MgAu in Pm$\bar{3}$m, using the MgPd cell parameters by r2SCAN meta-GGA → λ$_e$-ph 0.277, conduction-electron mean free path at 300 K 24.42 nm
ordered K$_2$Te$_{0.5}$Se$_{0.5}$ in P4/mmm by PET-OMAD-S (machine-learned potential) → S-wave velocity of the polycrystalline material 1.796 km/s, elastic-constant Debye temperature T$_D$ 173.6 K
L12 Pt$_3$In in Pm$\bar{3}$m, (001) in-plane biaxial strain of -1.5% by DFT (PBEsol) → density 18.48 g/cm3, mean nearest-neighbour distance 2.781 Å, shortest In–X distance (X in the first shell) 2.781 Å, maximum first-shell In–neighbour separation r$_{max}$ 2.829 Å, strain perpendicular to the (001) plane 1.853 % [observed: unstrained Pt3In (yixunite, Pm-3m): density = 18.33 g/cm³]
rock-salt TaC by DFT (PBEsol) (remark: without LO-TO splitting) → maximum zone-center phonon frequency (no LO-TO splitting) 563 1/cm
fluorite CaF$_2$, (001) in-plane biaxial strain of -1.5% by TPSS → calculated E$_g$ 8.02 eV [observed: unstrained CaF2 (Fm-3m): band gap = 12.0 eV (298 K)]
B1 CsCl by PBE0 → calculated E$_g$ 7.04 eV [observed: CsCl (Pm-3m): band gap = 8.4 eV (approximate, exciton absorption not clearly separated, optical absorption)]
c-BAs, (001) in-plane biaxial strain of +1% by PET-OMat-S (machine-learned potential) → E$_{strained}$ − E$_{unstrained}$ 2.270 meV atom⁻¹, mean biaxial stress (tension positive) 2.668 GPa
Ba$_2$N in R$\bar{3}$m, (0001) in-plane biaxial strain of +1% by DFT (PBEsol) → lattice parameter a 3.967 Å, c 22.36 Å, density 4.718 g/cm3, mean nearest-neighbour distance 2.721 Å, shortest Ba–X distance (X in the first shell) 2.721 Å, maximum first-shell Ba–neighbour separation r$_{max}$ 2.721 Å [observed: unstrained Ba2N (R-3m): a = 4.029, c = 22.425 Å (293 K, diffraction)]
lithium nitrate in R3̄c, biaxial ε∥ = +0.8%, (0001) plane by DFT (PBEsol) → strain perpendicular to the (0001) plane -0.364 %
hcp Os by r2SCAN meta-GGA → bulk resistivity at room temperature 7.3 μΩ cm [observed: resistivity = 8.1 μΩ cm (polycrystal, 273 K, handbook value)]
WHfC2 in P-6m2 by r2SCAN meta-GGA → mean atomic volume 13.2 A^3/atom
CaGaSiH in P3m1, (0001) in-plane biaxial strain of -3% by DFT (PBEsol) (remark: without LO-TO splitting) → maximum zone-center phonon frequency (no LO-TO splitting) 1154 1/cm